Calculated properties

crystal	space group	system	functional	volume [Å3/atom]	experiment
rhombohedral SrThBr6	R-3, no. 148	-1% equibiaxial strain in (0001)	PBEsol	36.2	-
MgCN2	P63/mmc	-2.4% uniaxial strain along [1-100]	SevenNet-l3i5 (machine-learned potential)	11.0	-
SrZrGe2O7	C2	-	vdW-DF3-opt2	14.0	-
rhombohedral AgGa	R-3m, no. 166	-	HSE06	17.4	AgGa (Pm-3m): volume = 15.94 Å³/atom (diffraction)
tetragonal Si3C	P-4m2, no. 115	+1.6% equibiaxial strain in (001)	PET-OMat-S (machine-learned potential)	15.2	-
tetragonal Rb2PdF5	P4/mmm, no. 123	-2.4% equibiaxial strain in (100)	HSE06	19.4	-
orthorhombic LaSbS2F2	Pmn2_1, no. 31	-	SCAN+rVV10	19.0	-
trigonal Al2BP3	P3m1, no. 156	-1.5% equibiaxial strain in (0001)	r2SCAN	17.2	-
monoclinic Ca2CdIBr5	Cm, no. 8	[010] axis strained uniaxially by -1.2%	r²SCAN+D3(BJ)	32.5	-
hexagonal YTi3	P6_3/mmc, no. 194	-	optPBE-vdW	20.7	-
Na2HfBrI5	I4mm	-	PBEsol	42.7	-
SnGe2Si5	Pmm2	-3.6% biaxial strain in the (100) plane	LDA	20.8	-
orthorhombic RbCN	Pmmn, no. 59	-	r2SCAN	26.3	-
rhombohedral RbLaIn2Cl6	R3, no. 146	-0.8% equibiaxial strain in (10-10)	r2SCAN	35.7	-
InGa5P3Sb3	P3m1	-2% biaxial strain in the (11-20) plane	r²SCAN+D3(BJ)	24.3	-
tetragonal Sc4BiSb3Te4	I4mm, no. 107	-	OFR2	26.9	-
ScGaAl	Pmma	-	r2SCAN	17.8	-
hexagonal lead(II) oxide	P6_3/mmc, no. 194	-	PET-OMat-S (machine-learned potential)	18.0	PbO (P4/nmm): volume = 19.83 Å³/atom (295 K, diffraction)
Ga2AsSb	P3m1	-	HISS	25.3	-
MgTiO3	Cmc21	-	r²SCAN+D3(BJ)	10.2	MgTiO3 (R-3): volume = 10.25 Å³/atom (diffraction)
tetragonal LiSr2AgO4	P4/mmm, no. 123	[001] axis strained uniaxially by -1.5%	r²SCAN+rVV10	13.5	-
orthorhombic La4CuIn3	Pmm2, no. 25	-	r2SCAN	31.1	-
RbAlAsH	P3m1	-	MS2	23.1	-
monoclinic Sr6Ir3ZnCd2	Cm, no. 8	-	HSE06	35.2	-
monoclinic NbOClBr2	C2, no. 5	-	HSE06+D3(BJ)	24.5	-
trigonal MgZn5S6	P3m1, no. 156	-	LDA	19.1	-
ScRuRhGa	F-43m	-	r2SCAN	14.8	-
halite (sodium chloride)	-	+1.6% equibiaxial strain in (110)	LDA	21.0	unstrained NaCl (Fm-3m): volume = 22.43 Å³/atom (298 K, diffraction)
GaAl7Sb8	P3m1	-	r²SCAN+rVV10	29.1	-
trigonal CaScCu2Pb2	P-3m1, no. 164	+1.5% equibiaxial strain in (0001)	LDA	20.8	-
Na2YAgI6	R3	-	LDA	35.3	-
BaSr3Cu4Sb4	C2/m	-	BLYP	29.1	-